Calculated properties

| Formula | Symmetry | Functional | Compression modulus [GPa] | experiment |
|---|---|---|---|---|
| intermetallic YPdAg | Pnma | r2SCAN+rVV10 | 102 | - |
| lithium manganese titanium oxide LiMnTiO4 | C2/c | r2SCAN+U | 123 | - |
| monoclinic InVO4 | C2/m | r2SCAN | 131 | InVO4 (Cmcm): bulk modulus 69 GPa (powder, synchrotron X-ray diffraction in a diamond-anvil cell) |
| titanium(III) oxide | C2/c | r2SCAN+U | 181 | Ti2O3 (R-3c): bulk modulus 207.6 GPa (adiabatic) |
| holmium zinc antimonide Ho2ZnSb4 | P-4m2 | r2SCAN | 64 | - |
| CaMg2F6 | P-31m | r2SCAN | 82 | - |
| calcium tin telluride Ca3SnTe4 | P4/mmm | r2SCAN | 41 | - |
| yttrium mercury selenide Y3HgSe2 | Immm | r2SCAN | 73 | - |
| magnesium vanadium rhodium boride Mg2VRh5B2 | P4/mbm | PBEsol | 214 | - |
| intermetallic Sr3ZnAl4 | Pmmn | r2SCAN | 38 | - |
| NiHfF6 | R-3 | r2SCAN+U | 15 | - |
| gallium titanium nitride GaTi3N2 | P63/mmc | r2SCAN | 195 | - |